Simulation summary

[HSE06] Sr2Cu2CoO2S2 (space group I4/mmm, #139): maximum local magnetic moment = 2.49 μ_B, Js = 0.00 T, energy of the lowest non-ferromagnetic order relative to the ferromagnetic state = -91 meV per magnetic atom [experiment: ordered moment 3.81 μB (for Co, powder neutron diffraction)]
[r²SCAN] Al31ReO48 (space group R3, #146) (remark: the magnetic order is undecided): maximum local magnetic moment = 0.95 μ_B, Js = 0.03 T, energy of the lowest non-ferromagnetic order relative to the ferromagnetic state = 0.0 meV per magnetic atom